- Ga2 La1 (P6/mmm): PBEsol formation energy -0.72 eV atom⁻¹ [measured: formation enthalpy -207 kJ/mol (298.15 K, liquid gallium solution calorimetry)]
- B1 P1 Si2 (R3m): r2SCAN formation energy 0.04 eV atom⁻¹
- Mg1 Ni4 Sc3 (R-3m): r2SCAN formation energy -0.39 eV atom⁻¹
- As2Te2S (P21/c): r2SCAN+rVV10 formation energy -0.06 eV atom⁻¹
- Ti2VO4 (P4122): r2SCAN+U formation energy -2.83 eV atom⁻¹
- Hg1 P1 (R-3m): r2SCANh formation energy 0.02 eV atom⁻¹
- Ga8 Lu3 Os3 Sb1 (Pm-3m): r2SCAN formation energy -0.54 eV atom⁻¹
- Au5Cd8 (I-42m), no spin: r2SCAN formation energy -0.13 eV atom⁻¹
- C4 Hf4 Zr1 (C2/m): r2SCAN formation energy -1.00 eV atom⁻¹
- NiFe2Ti3(PO4)6 (R3): r2SCAN+U formation energy -2.56 eV atom⁻¹
- pyrite-type magnesium ditelluride: r2SCAN+rVV10 formation energy -0.71 eV atom⁻¹
- Au1 Ca1 (Cmcm): r2SCAN+rVV10 formation energy -0.81 eV atom⁻¹
- Ho6 O12 W1 (R-3): r2SCAN formation energy -3.67 eV atom⁻¹
- Sn2 Sr1 Zn2 (P21/m): r2SCAN formation energy -0.40 eV atom⁻¹
- Cd1 Cu2 S2 Se2 Sn1 (C2): HSE06 formation energy -0.52 eV atom⁻¹
- Ca3 Gd1 Te4 (R-3m): r2SCAN formation energy -1.82 eV atom⁻¹
- Ti3W13 (R-3m): r2SCAN formation energy -0.08 eV atom⁻¹
- Al4 As4 Cd1 Se1 (R3m): r2SCAN formation energy -0.64 eV atom⁻¹
- Al1 Mg1 Y1 (P-62m): r2SCAN formation energy -0.36 eV atom⁻¹
- Bi2 Sn2 Te5 (P-3m1): HSEsol formation energy -0.26 eV atom⁻¹
- Ba4 Bi4 In1 (P42/nmc): r2SCAN formation energy -0.98 eV atom⁻¹
- Mg3 Mn1 O4 (Cmmm): r2SCAN+U formation energy -2.76 eV atom⁻¹
- Co2 Ge3 Sc3 (Cmcm): r2SCAN+rVV10 formation energy -0.74 eV atom⁻¹
- Hf3 Ru2 (P4/mmm): r2SCAN formation energy -0.67 eV atom⁻¹